Benchmark for YbRhAl (Pnma)

Volume. Experiment gives 18.35 Å³/atom (293 K, diffraction). Calculations give 18.67 Å³/atom with r2SCAN meta-GGA.